With r2SCAN, we obtain for RuCo4Ni3 (Pmmm) (remark: doubtful: it includes the strain energy of another functional's geometry) a heat of formation of 0.06 eV atom⁻¹. With BEEF-vdW, we obtain for Ir2NiCuAl6 (Amm2) (under an applied pressure of 10 GPa) a calculated bandgap of 0.00 eV. With SCAN, we obtain for Ga4Se3S (Cm) (+1.5% shear strain between [010] and [100]) (remark: doubtful) an electron effective mass of 0.39 m₀. Calculations on Ta3Pt5 (Cmmm) with LDA yield a N(E) within ~0.2 eV of E_F of 0.685 states/eV per atom. With LDA, we obtain for Ti4TaC5 (I4/m) (at 5 GPa) an atomic volume of 9.7 Å³/atom. Calculations on Cr2FeGaN (P4/mmm) (under biaxial strain of +1.2% in the (001) plane) with r2SCAN yield a magnetic moment of 1.56 Bohr magnetons per atom. Calculations on Ti2Pt2InSb (I-42d) (under biaxial strain of +1.2% in the (001) plane) with PBEsol+DMFT yield a largest long-lived d-shell local moment in the paramagnetic state of 0.000 Bohr magnetons and a largest instantaneous d-shell magnetic moment of 1.600 Bohr magnetons. With SevenNet-0+D3(BJ) (machine-learned potential), we obtain for C4H12F4O2Te2Sn2 (P-1) (remark: without LO-TO splitting) an ω_max(Γ) of 3120 cm^-1. With PET-MAD-S 1.6 (machine-learned potential), we obtain for Au2HgSiSSe3 (Cm) a heat of formation of -0.22 eV atom⁻¹. Calculations on ScGe3O6H3 (R3m) with SCAN yield a calculated minimum vertical band gap of 2.563 eV. With r2SCAN, we obtain for TaAu3 (P-6m2) a N(E) within ~0.2 eV of E_F of 0.430 states/eV per atom, an average electron speed at the Fermi level of 6.323 10⁵ m/s, a polycrystalline shear modulus in the Voigt-Reuss-Hill approximation of 32.49 GPa, a Hill-averaged Young's modulus of 91.28 GPa, a stiffness matrix element C11 of 196.6 GPa and a stiffness matrix element C12 of 144.9 GPa. Calculations on CaTiCl5 (C2/c) with vdW-DF2 (remark: doubtful) yield a direction-averaged hole mass m_h (harmonic mean) of 3.712 m₀. Calculations on Pb3LaSe4 (Cmmm) with MACE-MPA-0 (machine-learned potential) (remark: doubtful: it relaxed to a cell whose proportions differ from the given one's by over 8%; without LO-TO splitting) yield an ω_max(Γ) of 116 cm^-1. Calculations on MgLi2SiTe4 (I-42m) with r²SCANh yield a calculated bandgap of 2.37 eV. With PBEsol, we obtain for Pt8Sn (I4/mmm) (+0.8% biaxial strain in the (110) plane) an atomic volume of 15.5 Å³/atom. Calculations on K2Pd2CoS4 (Fmmm) (alternating spin-up and spin-down (010) planes) with PBEsol yield a maximum atom-resolved spin moment of 0.919 Bohr magnetons and an energy relative to the ferromagnetically initialized state of 9.03 meV per Co atom. Calculations on Sr4Ag3Sn (Pmm2) with AM05 yield a calculated bandgap of 0.00 eV. With r²SCAN+SOC, we obtain for praseodymium oxyselenide (P-3m1) a N(E) within ~0.2 eV of E_F of 1.107 states/eV per atom, a maximum atom-resolved spin moment of 1.840 Bohr magnetons and a magnitude of the largest atomic orbital magnetic moment of 0.307 Bohr magnetons. With MS2, we obtain for Ta2MoWCo8 (P-4m2) a N(E) within ~0.4 eV of E_F of 1.431 states/eV per atom. With PBEsol, we obtain for Sr3Cu2Fe2O5S2 (I4/mmm) a N(E) within ~0.4 eV of E_F of 0.326 states/eV per atom, a spin polarisation near the Fermi level of -28.26 % and a maximum atom-resolved spin moment of 3.024 Bohr magnetons. Calculations on BaVAsO6 (P312) with LDA yield a direction-averaged hole mass m_h (harmonic mean) of 1.780 m₀. With LDA, we obtain for Fe2Co3Ge (P-3m1) a N(E) within ~0.2 eV of E_F of 1.062 states/eV per atom, a spin polarisation near the Fermi level of -59.95 %, a maximum atom-resolved spin moment of 2.611 Bohr magnetons, a magneto-crystalline anisotropy energy per atom (positive values indicate an easy axis) of -0.009 meV/atom, an E_MCA/V (easy axis positive) of -0.130 MJ/m³ and an orbital magnetic moment of the most magnetic element of 0.085 Bohr magnetons. With r2SCAN, we obtain for Zn2SeTe (P3m1) a direction-averaged hole mass m_h (harmonic mean) of 0.324 m₀. With AM05, we obtain for AuBSe2 (I-42d) a heat of formation of 0.07 eV atom⁻¹. Calculations on dimanganese nitride (P-31m) (FM configuration) with AM05 yield a magnetic moment of 1.15 Bohr magnetons per atom. With OFR2, we obtain for ZrMo2Se8 (P-3m1) a calculated bandgap of 0.31 eV. Calculations on VCrO2 (R-3m) (on the lattice of VMoO2) with PBEsol yield an avg. NN distance r_NN of 2.013 Å and an average of the 2 shortest interatomic distances from the Cr site of 2.017 Å. With PET-OMAD-S (machine-learned potential), we obtain for W3CAs (Cmcm) a heat of formation of 0.14 eV atom⁻¹. Calculations on Mg2SrUO6 (R-3) with PBEsol+U+D4 yield a polycrystalline shear modulus in the Voigt-Reuss-Hill approximation of 55.47 GPa, a Hill-averaged Young's modulus of 145.2 GPa, a stiffness matrix element C11 of 204.9 GPa, a stiffness matrix element C12 of 83.72 GPa and a stiffness matrix element C13 of 81.35 GPa. Calculations on Ni2Cu3 (Immm) (under biaxial strain of +2% in the (100) plane) with AM05 yield a magnetic moment of 0.05 Bohr magnetons per atom. With r2SCAN, we obtain for ferroelectric orthorhombic hafnium(IV) oxide (-1.5% [001] uniaxial strain) an atomic volume of 11.0 Å³/atom. In the lab, unstrained HfO2 (P21/c) shows a volume of 11.53 Å³/atom (diffraction). Calculations on gamma-nickel (+0.75% [111] uniaxial strain) with r²SCAN+SOC yield a N(E) within ~0.2 eV of E_F of 1.297 states/eV per atom, a maximum atom-resolved spin moment of 0.736 Bohr magnetons and a magnitude of the largest atomic orbital magnetic moment of 0.049 Bohr magnetons. Measurements on unstrained Ni (Fm-3m) find an ordered moment of 0.62 μB (for Ni, neutron scattering).